formula  symmetry  system  theory  volume [Å³/atom]  experiment
GeO4Zr  Pmmn  -  PBE  11.1  GeO4Zr (I41/a): volume = 10.41 Å³/atom (diffraction)
ZnO  P63mc  -  PBE  12.3  -
InAl3O6  Cm  -1.5% biaxial strain in the (100) plane  PET-OMat-S (machine-learned potential)  10.7  -
rock-salt GeSe  Fm-3m  at 1 GPa  MACE-MPA-0 (machine-learned potential)  22.3  GeSe (Pnma) at ambient pressure: volume = 22.57 Å³/atom (diffraction)
cubic perovskite O3SrTi  -  -  vdW-DF  12.6  volume = 11.85 Å³/atom (diffraction)
Si2TiZr  Pmn21  -  r2SCAN  16.2  -
Ni2Zn2SbAs  P4mm  -1% uniaxial strain along [001]  PBEsol  14.5  -
MoSe4Sn  P3m1  -  LDA  22.4  -
Au2ClBr  Amm2  -  PBEsol  20.8  -
AlO6Pb2V  Amm2  -  PET-MAD-S 1.6 (machine-learned potential)  11.8  -
AlBN3Sc  P3m1  -  MACE-MPA-0 (machine-learned potential)  10.2  -
Al2Ba7Cr2Ge9  Fmm2  -  PBE  29.5  -